1. La3BiSe2(10-10) slab (space group P-3m1, No. 164), 7.6 Å slab: r2SCAN+D3(BJ)-ATM (remark: doubtful: the gap is so narrow that the bands may be crossed or inverted) calculated direct band gap 0.071 eV
2. strontium orthosilicate(001) slab (space group Fddd, No. 70), 9.7 Å slab: PBEsol calculated direct band gap 3.586 eV
3. CsKO(001) slab (space group C2/m, No. 12), 6.8 Å slab: HSE06 calculated direct band gap 1.700 eV
4. InGa5N6 (space group C2), (100) surface, 14.6 Å film: HSE06 calculated direct band gap 2.363 eV
5. KAg2SbSe4(100) slab (space group I-42m, No. 121), 14.0 Å slab: r2SCAN (remark: doubtful: the cells may differ in a second way, such as a distortion that only some of them made, so their differences needn't come from the stated change) calculated direct band gap 0.776 eV
6. ZrS2I2 (space group C2/m, No. 12), two-dimensional (2D) nanosheet, number of layers: 1: HISS+SOC calculated direct band gap 2.686 eV
7. La2OS2(010) slab (space group Cmc2_1, No. 36), 15.3 Å slab: HISS+SOC calculated direct band gap 3.451 eV
8. Cd2OS (space group Cm): HSE06 calculated direct band gap 1.140 eV
9. Li2Ba2ZrS5(010) slab (space group C2/m, No. 12), 8.0 Å slab: PBEsol calculated direct band gap 1.942 eV
10. Hf6In2S (space group Fm-3m, No. 225): OFR2 calculated direct band gap 0.193 eV
11. ordered In0.5Ga0.5S0.5Te0.5 (space group R3m, No. 160), two-dimensional (2D) nanosheet, 3L: r2SCAN+D3(BJ)-ATM+SOC calculated direct band gap 0.604 eV
12. ordered In0.8Ga0.2P0.6As0.4(100) slab (space group Imm2, No. 44), 6.2 Å slab: HSEsol calculated direct band gap 1.306 eV
13. Sc4GeO8(100) slab (space group C2/m, No. 12), 15.1 Å slab: HSEsol calculated direct band gap 4.919 eV
14. ordered W0.5Mo0.5SSe (space group C2/m, No. 12), two-dimensional (2D) nanosheet, 3L: HSE06+D3 calculated direct band gap 2.120 eV; vs experiment: W0.5Mo0.5SSe (alloy, P63/mmc): optical gap 1.74 eV (nanostructure, UV-Vis absorbance)
15. Cs2SnCl2I2 (space group I4/mmm), (100) surface, 5.5 Å film: HSE06 calculated direct band gap 3.490 eV; vs experiment: bulk Cs2SnCl2I2 (I4/mmm): optical gap 2.62 eV (powder, diffuse reflectance)
16. PdTl2Br2Cl4 (space group I4/mmm, No. 139): r2SCAN+rVV10 calculated direct band gap 1.064 eV
17. BeHgZn2S4 (space group R3m), (11-20) surface, 7.5 Å film: PBEsol calculated direct band gap 1.936 eV
18. Tl2PdClBr3(010) slab (space group Amm2, No. 38), 20.2 Å slab: HISS calculated direct band gap 2.655 eV
19. RbGaPH (space group P3m1), (11-20) surface, 5.9 Å film: HISS calculated direct band gap 2.241 eV
20. strontium zinc oxide (space group Pnma, No. 62): BEEF-vdW calculated direct band gap 2.405 eV; vs experiment: SrZnO2 (Pnma): band gap 3.95 eV (nanostructure, optical absorption edge)
21. CaPb2Te3 (space group Immm, No. 71): vdW-DF3-opt1 calculated direct band gap 1.367 eV
22. MgCdO2 (space group Pmmn), (001) surface, 12.8 Å film: HSE06 calculated direct band gap 2.032 eV
23. Cs2TlVSe4(001) slab (space group I-42m, No. 121), 11.5 Å slab: HISS calculated direct band gap 1.993 eV
24. Sr4SbBr5(010) slab (space group C2/m, No. 12), 4.6 Å slab: r2SCAN calculated direct band gap 2.021 eV